| crystal | symmetry | system | functional | remark | result | observed |
|---|---|---|---|---|---|---|
| RaMo3Se3 | P63/m, No. 176 | - | r²SCAN+rVV10 | - | net magnetic moment μ 0.00 Bohr magnetons per atom | - |
| magnesium orthogermanate | Imma, No. 74 | - | r²SCAN | - | atomic volume 10.3 Å^3/atom | Mg2GeO4 (Fd-3m): volume = 10.01 Å³/atom (diffraction) |
| NaLi4 | I4/m, No. 87 | - | linear response in PBEsol | - | electron-phonon coupling strength 0.33 | - |
| rock-salt VN | Fm-3m | - | r²SCAN | - | atomic volume 8.9 Å^3/atom | volume = 8.82 Å³/atom (293 K, diffraction) |
| Ca6SiN2Se | Imm2, No. 44 | - | r²SCAN | - | CBM effective mass 0.38 m0 | - |
| Fe2CoAl | F-43m, No. 216 | - | r²SCAN | - | max. atomic moment 2.77 μB; net magnetization 1.54 T; magnitude of the spin polarisation P at the Fermi energy 56 %; ferromagnetic stabilization energy relative to the lowest competing magnetic order 102 meV per magnetic atom | - |
| corundum-type Mg4Ta2O9 | - | temperature: 300, bands: hse06, carriers: holes, doping: 19 | perturbation theory (r²SCAN) | - | electronic relative permittivity εel provided to AMSET 3.6 | - |
| Na2Cu2ZnTe3 | P63mc | - | r²SCAN | - | net magnetic moment μ 0.00 Bohr magnetons per atom | - |
| SrPdCuAs2 | I-4m2, No. 119 | - | r²SCAN | - | ρ 7.00 g cm⁻³; energy relative to competing phases 12 meV per atom; cohesive energy of the solid 3.83 eV atom⁻¹; N(EF) 0.26 per eV per atom | - |
| Ga2SiO5 | Pnnm, No. 58 | - | r²SCAN | - | ρ 4.42 g cm⁻³; energy relative to competing phases 19 meV per atom; cohesive energy of the solid 5.49 eV atom⁻¹ | - |
| TlNbO4 | C2/c, No. 15 | - | r²SCAN | - | net magnetic moment μ 0.00 Bohr magnetons per atom | - |
| KNaB10C2 | I4mm, No. 107 | - | r²SCAN | - | ΔHf -0.19 eV atom⁻¹ | - |
| CdBrF | P4/nmm, No. 129 | - | r²SCAN+rVV10 | - | min ω_opt(Γ) 56 cm-1; ω_max(Γ) with LO–TO splitting 410 cm-1; minimum eigenvalue of the static dielectric tensor 6.17 | - |
| SrCa7Pd2 | P4mm, No. 99 | - | r²SCAN | - | net magnetic moment μ 0.00 Bohr magnetons per atom | - |
| Hg2SnCl6 | C2/m, No. 12 | - | r²SCAN | - | net magnetic moment μ 0.00 Bohr magnetons per atom | - |
| InGa2Se3 | C2/c, No. 15 | - | r²SCAN+rVV10 | - | highest hole effective mass in any crystal direction 1.73 m0; splitting between the top two valence bands at the VBM 1.23 eV; smallest vertical gap to the next band up among states near the conduction band edge 0.42 eV; minimum splitting between the top two valence bands near the VBM 1.03 eV; energy separation between the CBM and the opposite-spin conduction band edge 0.00 eV; absolute VBM offset between spin channels 0.00 eV | - |
| AuGa4 | I4/mmm, No. 139 | - | r²SCAN | - | atomic volume 19.2 Å^3/atom | - |
| lithium zinc antimonide | F-43m, No. 216 | - | r²SCAN | - | ΔHf -0.46 eV atom⁻¹ | - |
| Sm2CdGe2 | P4/mbm, No. 127 | - | r²SCAN | - | ΔHf -0.84 eV atom⁻¹ | - |
| K4Li3Be3(BF4)F12 | P-43n, No. 218 | - | GGA-PBEsol | - | ρ 2.12 g cm⁻³ | - |
| Sc2ZrS4 | P4/mmm, No. 123 | - | r²SCAN | - | total solar absorptance of a smooth, flat surface 54 %; −ε′/ε″ (633 nm) 0.00; optical reflectivity at a wavelength of 633 nm 17 %; light transmittance τv of a layer of thickness 10 nm under daylight illumination 68 %; reflectivity difference ΔR between polarisations at λ = 633 nm 4 points; imaginary part of the interband dielectric function averaged over 800–2500 nm 1.8 | - |
| BaAl2 | Fd-3m | - | r²SCAN+rVV10 | - | atomic volume 25.3 Å^3/atom | - |
| Ta3Te2 | I4/mmm, No. 139 | - | r²SCAN+rVV10 | - | largest principal value of the plasma frequency tensor 5.08 eV; average in-plane plasma frequency 5.08 eV | - |
| RbMn2PSe | I4mm, No. 107 | - | r²SCAN+rVV10 | - | ρ 4.28 g cm⁻³; energy relative to competing phases 13 meV per atom; cohesive energy of the solid 3.72 eV atom⁻¹ | - |
| Zr2Ag2Al | I4/mmm | - | r²SCAN | - | ρ 7.37 g cm⁻³; energy relative to competing phases 163 meV per atom; cohesive energy of the solid 4.25 eV atom⁻¹; N(EF) 0.30 per eV per atom | - |
| BiTaOF6 | P21, No. 4 | - | r²SCAN | - | atomic volume 15.8 Å^3/atom | - |
| Au2TlP2 | Cmcm, No. 63 | - | r²SCAN+rVV10 | - | spectral bandwidth of optical hyperbolicity 0.00 eV; CIELAB chroma 6; L* value 69; CIE a* 0.00; CIELAB yellow-blue coordinate b* -6; smallest eigenvalue of the plasma frequency tensor 3.46 eV | - |
| ZrVSb | I4/mmm, No. 139 | - | r²SCAN | - | spectral bandwidth of optical hyperbolicity 0.00 eV; smallest eigenvalue of the plasma frequency tensor 2.44 eV | - |
| manganese thiophosphate | C2/m, No. 12 | - | r²SCAN+rVV10 | - | atomic volume 20.4 Å^3/atom | - |
| KBaSiP2 | Fmmm | gap: HSE06, wavelength: 589, thickness: 50 | r²SCAN with independent particles and HSE06's gap, where absorption reaches 1 per μm | by direct transitions alone, 0.06 eV above the indirect gap | absorption onset (α = 1 μm⁻¹) 1.16 eV | - |
| KSbCl4 | Cmc21 | - | HSE | - | theoretical direct gap Eg^dir 1.63 eV | - |
| niobyl phosphate | Imm2, No. 44 | - | r²SCAN | - | net magnetic moment μ 0.00 Bohr magnetons per atom | - |